Simulation summary

Li1 P1 Zn1 (F-43m, cubic) / B3LYP / computed minimum direct energy gap 2.908 eV
c-BAs, P = 2.5 GPa / DFT (PBEsol) / computed minimum direct energy gap 3.284 eV [lab value: BAs (F-43m) at ambient pressure: smallest direct gap = 4.12 eV (298 K, ellipsometry)]
ordered Ga0.5Sc0.5N (P3m1, trigonal) / rSCAN / computed minimum direct energy gap 2.860 eV
rock salt ScN, P = 6 GPa / r²SCAN+rVV10 / computed minimum direct energy gap 1.221 eV [lab value: ScN (rock-salt, Fm-3m) at ambient pressure: smallest direct gap = 2.1 eV]
Bi2 Ca1 Mg2 (P-3m1, trigonal) / HSE06@PBE / computed minimum direct energy gap 1.163 eV
Hf1 O4 Si1 (I41/amd, tetragonal) / HSE06@PBE / computed minimum direct energy gap 7.832 eV
In1 N2 Y1 (R-3m, rhombohedral) / DFT (PBEsol) / computed minimum direct energy gap 1.236 eV
CaMg2As2 (P-3m1), at 2 GPa / HSE06@PBE / computed minimum direct energy gap 2.583 eV
zinc blende AlP, P = 1 GPa / GW (G₀W₀@PBEsol) / computed minimum direct energy gap 4.207 eV [lab value: AlP (zincblende, F-43m) at ambient pressure: smallest direct gap = 3.62 eV (300 K, excitonic gap, photoluminescence)]
B1 MgO / GW (G₀W₀@PBE) / computed minimum direct energy gap 7.217 eV [lab value: band gap = 7.7 eV (direct, optical)]
zinc blende BeTe, P = 6 GPa / GW (G₀W₀@LDA) / computed minimum direct energy gap 4.577 eV [lab value: BeTe (zinc blende, F-43m) at ambient pressure: smallest direct gap = 4.1 eV (300 K, optical reflection)]
Al2 Ga1 N3 (I4/mmm, tetragonal) / PBEsol0 / computed minimum direct energy gap 5.627 eV [lab value: Al2 Ga1 N3 (alloy, P63mc): band gap = 4.87 eV (film, optical transmittance and reflectance)]
sphalerite (ZnS) / r2SCAN meta-GGA / computed minimum direct energy gap 2.750 eV [lab value: band gap = 3.68 eV (zinc blende, direct, bulk)]
As2 Mg2 Sr1 (P-3m1, trigonal), with the lattice vectors of SrMg2Sb2 / DFT (PBEsol) / computed minimum direct energy gap 0.714 eV
Mg2 N2 Sr1 (P-3m1, trigonal) / r2SCAN meta-GGA / computed minimum direct energy gap 2.419 eV
Mg1 Se2 Te1 Zn2 (P3m1, trigonal) / mBJ / computed minimum direct energy gap 2.092 eV
ordered Ga0.5Al0.5Sb (P-4m2, tetragonal), (001) plane strained biaxially by +1.5% / PBE0 (remark: doubtful) / computed minimum direct energy gap 1.573 eV
VFeSb (F-43m), at 6 GPa / HSE06 hybrid DFT / computed minimum direct energy gap 2.172 eV
C (Fd-3m) / HSE06@PBE / computed minimum direct energy gap 6.943 eV [lab value: smallest direct gap = 7.3 eV (diamond, Γ25'v to Γ15c)]
zircon-type LuPO4 (I41/amd, tetragonal), P = 12 GPa / HSE06@PBE / computed minimum direct energy gap 8.550 eV [lab value: LuPO4 (I41/amd) at ambient pressure: band gap = 8.27 eV (approximate)]
diamond cubic Si (Fd-3m) / HSE06 hybrid DFT / computed minimum direct energy gap 3.345 eV [lab value: smallest direct gap = 3.4 eV (298 K, at Γ)]
hexagonal K3Sb / DFT (PBEsol) / computed minimum direct energy gap 0.454 eV [lab value: band gap = 1.1 eV (hexagonal, Na3As type, n-type)]
zinc blende BP (F-43m, cubic), (001) plane strained biaxially by +3% / PBE0 / computed minimum direct energy gap 4.588 eV [lab value: BP (F-43m): smallest direct gap = 4.25 eV (film, photo- and electroreflectance)]
Ni1 P4 Si3 (I-42m, tetragonal), ε_biax = -4.5% in the (001) plane, all other strains zero / DFT (PBEsol) (remark: doubtful: the gap is so narrow that the bands may be crossed or inverted) / computed minimum direct energy gap 0.587 eV